Simulation summary

At the r2SCAN+SOC level, Y2Cu3In [Cm] shows a density of states within about 0.2 eV of the Fermi level of 0.549 states/eV per atom. At the r2SCAN level, BaIn2 [Imma] ((001)-plane biaxial strain: +0.75%) shows a density of states within about 0.2 eV of the Fermi level of 0.190 states/eV per atom, an energy relative to the unstrained cell of 0.720 meV/atom and a mean in-plane stress, positive in tension of 0.459 GPa. According to HSEsol, Ta4WRu3 [I4/mmm] has a density of states within about 0.2 eV of the Fermi level of 0.560 states/eV per atom. At the HISS level, CaCu4P2 [R-3m] ((0001)-plane biaxial strain: +0.5%) shows a density of states within about 0.2 eV of the Fermi level of 0.068 states/eV per atom, an energy relative to the unstrained cell of 0.511 meV/atom and a mean in-plane stress, positive in tension of 1.167 GPa. At the r2SCAN level, AgZn3 [I4/mmm] (with the lattice vectors of PdZn3) shows a density of states within about 0.2 eV of the Fermi level of 0.232 states/eV per atom, a Drude plasma energy (mean over directions) of 9.152 eV, a Drude plasma energy (in the basal plane) of 9.373 eV, a Drude plasma energy (along c) of 8.693 eV, a resistivity times mean free path, ρλ (mean over directions) of 8.840 10⁻¹⁶ Ω m² and a resistivity times mean free path, ρλ (in the basal plane) of 8.560 10⁻¹⁶ Ω m². At the BEEF-vdW level, D022 TaNi3 [I4/mmm] (-1.2% biaxial strain in the (001) plane) shows a density of states within about 0.2 eV of the Fermi level of 0.377 states/eV per atom, a mean Fermi velocity of 4.378 10⁵ m/s, an energy relative to the unstrained cell of 3.976 meV/atom and a mean in-plane stress, positive in tension of -4.192 GPa. At the HSE06 level, Mo4Cu3Pt [Fmm2] (with the lattice vectors of Mo4Ir3Pt) shows a density of states within about 0.2 eV of the Fermi level of 0.521 states/eV per atom. At the r2SCAN+rVV10+SOC level, ordered Ta0.5Nb0.5P [Pmm2] ((010)-plane biaxial strain: +1.5%) shows a density of states within about 0.2 eV of the Fermi level of 0.100 states/eV per atom, an energy relative to the unstrained cell of 7.530 meV/atom and a mean in-plane stress, positive in tension of 5.033 GPa. According to r2SCAN+rVV10, Ge2S3 [C2/m] has a density of states within about 0.2 eV of the Fermi level of 0.299 states/eV per atom. At the PBEsol level, PtRh [P4/mmm] shows a density of states within about 0.2 eV of the Fermi level of 1.732 states/eV per atom, a Drude plasma energy (mean over directions) of 9.233 eV, a Drude plasma energy (in the basal plane) of 9.105 eV, a Drude plasma energy (along c) of 9.484 eV, a resistivity times mean free path, ρλ (mean over directions) of 3.217 10⁻¹⁶ Ω m² and a resistivity times mean free path, ρλ (in the basal plane) of 3.271 10⁻¹⁶ Ω m². According to r2SCAN, LaAu2Ge2 [I4/mmm] has a density of states within about 0.2 eV of the Fermi level of 0.275 states/eV per atom. At the HSE06 level, L10 FePt [P4/mmm] shows a density of states within about 0.2 eV of the Fermi level of 0.414 states/eV per atom, a spin polarisation near the Fermi level of -48.00 % and a largest spin moment on one atom of 3.494 μB. When it is measured, the ordered moment is 2.8 μB (for Fe, by neutron diffraction, on a bulk sample). At the WC level, AgRhPt2Al4 [P4mm] shows a density of states within about 0.2 eV of the Fermi level of 0.349 states/eV per atom. According to r2SCAN, Pt2Al [Fm-3m] has a density of states within about 0.2 eV of the Fermi level of 0.306 states/eV per atom, a mean Fermi velocity of 10.04 10⁵ m/s, a Drude plasma energy (mean over directions) of 7.733 eV and a resistivity times mean free path, ρλ (mean over directions) of 9.624 10⁻¹⁶ Ω m². According to r2SCAN, HfTiSe2Te2 [P3m1] ((0001)-plane biaxial strain: +1%) has a density of states within about 0.2 eV of the Fermi level of 0.248 states/eV per atom. At the LDA level, SrRhCoP2 [I-4m2] shows a density of states within about 0.2 eV of the Fermi level of 0.715 states/eV per atom. At the PBEsol+D3(BJ) level, Ba2AgAuSb2 [P-6m2] shows a density of states within about 0.2 eV of the Fermi level of 0.087 states/eV per atom. According to LDA, Hf2C [P-3m1] has a density of states within about 0.2 eV of the Fermi level of 0.691 states/eV per atom and a mean Fermi velocity of 3.265 10⁵ m/s. At the PBEsol level, A15 Cr3Pt shows a density of states within about 0.2 eV of the Fermi level of 1.480 states/eV per atom, a shear modulus (Hill average) of 85.72 GPa, a Young's modulus (Hill average) of 233.7 GPa, an elastic constant C11 of 473.6 GPa, an elastic constant C12 of 190.1 GPa and an elastic constant C44 of 60.45 GPa. According to HSE12s, Y2GaSi2 [Immm] has a density of states within about 0.2 eV of the Fermi level of 0.410 states/eV per atom. According to PBEsol, Zr3Si [I4/mmm] has a density of states within about 0.2 eV of the Fermi level of 1.023 states/eV per atom, a mean Fermi velocity of 3.100 10⁵ m/s, a Drude plasma energy (mean over directions) of 4.355 eV, a Drude plasma energy (in the basal plane) of 4.635 eV, a Drude plasma energy (along c) of 3.733 eV and a resistivity times mean free path, ρλ (mean over directions) of 11.06 10⁻¹⁶ Ω m². At the r2SCAN+SOC level, TaWMoC3 [R3] shows a density of states within about 0.2 eV of the Fermi level of 0.449 states/eV per atom. According to r2SCAN+rVV10, WRuCoPt [Pmmm] (with the lattice vectors of WRuCoNi) has a density of states within about 0.2 eV of the Fermi level of 0.464 states/eV per atom, a mean Fermi velocity of 4.408 10⁵ m/s, a spin polarisation near the Fermi level of 6.95 % and a largest spin moment on one atom of 1.021 μB. According to r2SCAN, TaIr5 [Cmmm] ((001)-plane biaxial strain: -0.75%) has a density of states within about 0.2 eV of the Fermi level of 0.545 states/eV per atom, an energy relative to the unstrained cell of 3.134 meV/atom and a mean in-plane stress, positive in tension of -4.748 GPa.